{"formula": "MgCdSe2", "sg": "R3m", "case": "(10-10)-plane biaxial strain: +1%", "xc": "r2SCAN meta-GGA", "static dielectric constant": 8.2}
{"formula": "fluorite-type PtGa2", "sg": "Fm-3m", "case": "+1.6% biaxial strain in the (001) plane", "measured": "unstrained PtGa2 (Fm-3m): volume = 17.21 Å³/atom (diffraction)", "xc": "DFT-LDA", "volume [Å³/atom]": 17.0}
{"formula": "Sr2BiTaO6", "sg": "I4/m", "xc": "PW91", "calculated band gap [eV]": 2.66}
{"formula": "dhcp aluminum", "case": "strained +2.25% in shear between [1-100] and [11-20]", "xc": "DFT (PBE)", "mean distance to the nearest neighbour [Å]": 2.823, "shortest distance from Al to its first shell of neighbours [Å]": 2.823, "longest distance from Al to its first shell of neighbours [Å]": 2.879}
{"formula": "tetragonal Nb5Ge3", "case": "(001)-plane biaxial strain: +2%", "xc": "SCAN", "density of states within about 0.4 eV of the Fermi level [states/eV per atom]": 0.419}
{"formula": "Nb2AlC MAX phase", "sg": "P6_3/mmc", "case": "(11-20)-plane biaxial strain: -1%", "xc": "PET-OMat-S (machine-learned potential)", "energy relative to the unstrained cell [meV/atom]": 3.033, "mean in-plane stress, positive in tension [GPa]": -3.333}
{"formula": "CrMoCN", "sg": "P-6m2", "case": "at a pressure of 4 GPa", "xc": "DFT (PBEsol)", "change in volume [%]": -1.058}
{"formula": "MnNi2SeO6", "sg": "R3", "xc": "PBE+U", "net magnetic moment [μB/atom]": 0.50}
{"formula": "γ-titanium monohydride", "sg": "P4_2/mmc", "case": "+2.4% (001) biaxial strain, out-of-plane dimension fixed", "xc": "DFT (PBEsol)", "lowest optical phonon at the zone centre (negative if imaginary) [cm⁻¹]": 187.7}
{"formula": "Ag2VO2F", "sg": "P-1", "xc": "PBE+U", "largest spin moment on one atom [μB]": 1.880}
{"formula": "orthorhombic barium chloride", "sg": "Pnma", "xc": "HSE06 hybrid DFT", "calculated band gap [eV]": 6.35}
{"formula": "InGa3TeSe3", "sg": "P3m1", "case": "(0001)-plane biaxial strain: -2.4%", "xc": "PBE+D3(BJ)", "calculated smallest direct gap [eV]": 0.756}
{"formula": "Ag2CuSn", "sg": "P3m1", "xc": "r²SCAN+rVV10", "mean Fermi velocity [10⁵ m/s]": 9.721}
{"formula": "Na5Mn2Ni5O12", "sg": "C2", "xc": "r2SCAN meta-GGA", "net magnetic moment [μB/atom]": 0.62}
{"formula": "Al4SbAs3", "sg": "P-43m", "case": "(001)-plane biaxial strain: +0.75%", "xc": "GFN1-xTB (tight binding)", "energy relative to the unstrained cell [meV/atom]": 0.554, "mean in-plane stress, positive in tension [GPa]": 0.512}
{"formula": "SnPb2C3", "sg": "Imm2", "xc": "DFT (PBEsol)", "lowest optical phonon at the zone centre (negative if imaginary) [cm⁻¹]": 80.12}
{"formula": "TiVCN", "sg": "R3m", "case": "on the lattice of TiNbCN", "xc": "LAK", "density of states within about 0.2 eV of the Fermi level [states/eV per atom]": 0.476, "mean Fermi velocity [10⁵ m/s]": 3.841}
{"formula": "WMoSe4", "sg": "P-6m2", "case": "+2.25% biaxial strain in the (0001) plane", "xc": "GFN1-xTB (tight binding)", "energy relative to the unstrained cell [meV/atom]": 10.53, "mean in-plane stress, positive in tension [GPa]": 3.730}
{"formula": "TaNbMoP3", "sg": "Amm2", "xc": "r²SCAN+rVV10", "remark": "doubtful: it includes the strain energy of another functional's geometry", "formation energy [eV/atom]": -0.93}
{"formula": "WReSe2Te2", "sg": "P3m1", "xc": "DFT (PBEsol)", "net magnetic moment [μB/atom]": 0.10}
{"formula": "In3GaN4", "sg": "P-43m", "xc": "PET-OMat-S (machine-learned potential)", "formation energy [eV/atom]": -0.07}
{"formula": "Hf2Au", "sg": "I4/mmm", "xc": "DFT (PBEsol)", "remark": "without LO-TO splitting", "highest zone-center phonon frequency [cm-1]": 168}
{"formula": "LaPd2Sb2", "sg": "P4/nmm", "case": "(100)-plane biaxial strain: -1%", "xc": "r2SCAN meta-GGA", "density of states within about 0.2 eV of the Fermi level [states/eV per atom]": 0.337, "energy relative to the unstrained cell [meV/atom]": 1.619, "mean in-plane stress, positive in tension [GPa]": -1.274}
{"formula": "Ti3B2Si", "sg": "P6_3/mmc", "xc": "DFT (PBE)", "density [g/cm³]": 4.067, "mean distance to the nearest neighbour [Å]": 2.299, "lattice constant a [Å]": 3.146, "lattice constant c [Å]": 18.42, "mean distance from the B site to its 6 nearest neighbours [Å]": 2.235}